## tin germanide SnGe2 (I41/amd)
DFT-HSE06 results
calculated E_gap: 0.0 eV

## ordered Ta0.5Nb0.5W (P4/mmm)
DFT-HSE06 results
calculated E_gap: 0.0 eV

## NaCl-type NpAs
DFT-HSE06 results
calculated E_gap: 0.0 eV

## K2YO6I (Fm-3m)
r2SCAN+D3(BJ) results
calculated E_gap: 3.2 eV

## yttrium rhenium silicide YRe4Si2 (P42/mnm), (001) surface, 6.2 Å film
DFT-HSE06 results
calculated E_gap: 0.0 eV

## Ca2HFBr2 (P-4m2)
r2SCAN+D3(BJ) results
calculated E_gap: 4.7 eV

## U2SbAsSe2 (P21/m), (010) surface, 6.0 Å film
DFT (LDA) results
calculated E_gap: 0.0 eV

## WPd3Cu2 (P4/mmm), (110) surface, 5.9 Å film
DFT-HSE06 results
calculated E_gap: 0.0 eV

## Fe-Co-Ga compound FeCo3Ga2 (P4/mmm), (101) surface, 5.4 Å film
DFT-HSE06 results
calculated E_gap: 0.0 eV

## Ti-Cu compound TiCu2 (Cmcm), (100) surface, 11.8 Å film
HISS results
calculated E_gap: 0.0 eV

## YAuAl (Pnma)
r2SCAN+rVV10 results
calculated E_gap: 0.0 eV

## InSn2 (I4/mmm)
DFT-HSE06 results
calculated E_gap: 0.0 eV

## strontium silver aluminum silicide SrAgAl2Si (Imm2)
HSE12s results
calculated E_gap: 0.0 eV

## Zr6C2O (Pnnm), (010) surface, 11.3 Å film
DFT-HSE06 results
calculated E_gap: 0.0 eV

## Y-Pt-Ag-In compound Y3Pt2AgIn3 (P-62m), (10-10) surface, 6.7 Å film
DFT-HSE06 results
calculated E_gap: 0.0 eV

## Pb2HgO2Cl2 (C2/m), (010) surface, 3.9 Å film
DFT-HSE06 results
calculated E_gap: 4.0 eV

## pyrite-type PdSe2, (001) surface, 9.3 Å film
DFT-r2SCAN results
calculated E_gap: 0.0 eV
observed: bulk PdSe2 (layered pentagonal, Pbca): band gap = 0.5 eV (optical transmission and reflection)

## strontium iridium gallium germanide SrIr4Ga2Ge4, slab model of the (001) surface, about 9 Å thick (on the ordered crystal's own axes), with Sn for the outermost Ge
DFT-HSE06 results
calculated E_gap: 0.0 eV

## FePd8Cu2 (C2/m)
N12 results
calculated E_gap: 0.0 eV

## SrMg2PtGa (I4mm)
HISS+SOC results
calculated E_gap: 0.0 eV

## indium sulfide In2S3 (Pbam), 2D form, 1 layer
HISS results
calculated E_gap: 3.3 eV
observed: bulk In2S3 (β, I41/amd): band gap = 2.0 eV (direct)

## Pt2Ni3Al5 (P4/mmm), (110) surface, 4.2 Å film
DFT-HSE06 results
calculated E_gap: 0.0 eV

## Ta2Al (I4/mcm), (101) surface, 17.8 Å film
DFT-HSE06 results
calculated E_gap: 0.0 eV
observed: bulk Ta2Al (P42/mnm): band gap = 0 eV (metallic, no gap)

## vanadium selenide V2Se3 (P21/m), (010) surface, 6.5 Å film
PBEsol+DMFT results
calculated E_gap: 0.0 eV

## manganese cobalt telluride Mn4CoTe6 (R-3)
DFT-HSE06 results
calculated E_gap: 0.0 eV

## Si2CGe (Pmc21)
DFT-PBEsol results
calculated E_gap: 0.0 eV

## Y-Fe-Ga compound Y3Fe4Ga4 (I-43m), (001) surface, 10.9 Å film
DFT-HSE06 results
calculated E_gap: 0.0 eV

## Mo-Ru-Co compound MoRu2Co (P-6m2), (11-20) surface, 8.1 Å film
DFT-HSE06 results
calculated E_gap: 0.0 eV

## HfMnIrRh (F-43m)
PBEsol+SOC results
calculated E_gap: 0.0 eV

## LaRhPdGa2 (P4/nmm)
DFT (LDA) results
calculated E_gap: 0.0 eV

## Hf3TaSe4Te4 (Cm), 2D form, 2 layers
MS1 results
calculated E_gap: 0.0 eV

## Ti-Ir-Pt compound Ti3Ir2Pt, slab model of the (101) surface, about 11 Å thick ({301} on the underlying tetragonal axes), with Rh for the outermost Ir
DFT-PBEsol results
calculated E_gap: 0.0 eV